DFT results

MnRuAl (P4mm, no. 99) by r2SCAN meta-GGA => ΔHf -0.47 eV atom⁻¹
PbMo6S8 Chevrel phase by r2SCAN meta-GGA => ΔHf -0.80 eV atom⁻¹
Be2ZrSiN4 (I-42m) by r2SCAN meta-GGA => ΔHf -1.30 eV atom⁻¹
Cs2PdSbP (P21/m, no. 11) by r2SCAN meta-GGA => ΔHf -0.62 eV atom⁻¹
Cu4SnS5 (I-4, no. 82) by DFT (PBEsol) => ΔHf -0.34 eV atom⁻¹
ThVO3 (Pnma, no. 62) by r²SCAN+U => ΔHf -3.34 eV atom⁻¹
wolframite-type ScNbO4 (P2/c) by r2SCAN meta-GGA => ΔHf -3.36 eV atom⁻¹
TmPtGe2 (Immm, no. 71) by r2SCAN meta-GGA => ΔHf -0.90 eV atom⁻¹
HgO (R-3c, no. 167) by r²SCAN+rVV10 => ΔHf -0.24 eV atom⁻¹; vs measured: HgO (montroydite, Pnma): formation enthalpy -21.7 kcal/mol (red form)
Ni3Si (Pm-3m, no. 221) by BEEF-vdW => ΔHf -0.42 eV atom⁻¹; vs measured: formation enthalpy -149.1 kJ/mol (298 K)
K2PdF6 (P-3m1, no. 164) by r2SCAN meta-GGA => ΔHf -2.33 eV atom⁻¹; vs measured: formation enthalpy -2040 kJ/mol (at 298 K, by solution calorimetry)
Ge5F12 (P21/c, no. 14) by r²SCAN+rVV10 => ΔHf -2.35 eV atom⁻¹
PdF4 (I41/a, no. 88) by r2SCAN meta-GGA => ΔHf -1.27 eV atom⁻¹
Lu7Pt3 (P63mc, no. 186) by r2SCAN meta-GGA => ΔHf -0.91 eV atom⁻¹
Th3MnSb4N2 (P4/nmm, no. 129) by r2SCAN meta-GGA => ΔHf -1.22 eV atom⁻¹
Ti3Co4Ge3 (Imm2, no. 44) by r2SCAN meta-GGA => ΔHf -0.53 eV atom⁻¹
CsTlWO4 (Pnma) by HSEsol => ΔHf -1.89 eV atom⁻¹
Li8Ta2S9 (P-1, no. 2) by r2SCAN meta-GGA => ΔHf -1.31 eV atom⁻¹
Li7Fe6O13 (P1, no. 1) by HSE06 hybrid DFT => ΔHf -1.82 eV atom⁻¹
NaLiH3 (Pm-3m, no. 221) by r2SCAN meta-GGA => ΔHf 0.11 eV atom⁻¹
BiI3 (P6322, no. 182) by DFT (PBE) => ΔHf -0.40 eV atom⁻¹; vs measured: BiI3 (R-3): formation enthalpy -150.7 kJ/mol (298 K)
Cs2MgSiTe4 (I-42m, no. 121) by r²SCAN+rVV10 => ΔHf -0.90 eV atom⁻¹
EuNi12B6 (R-3m, no. 166) by r2SCAN meta-GGA => ΔHf -0.37 eV atom⁻¹
Eu2H(BO3) (C2/m, no. 12) by r²SCAN+rVV10 => ΔHf -2.50 eV atom⁻¹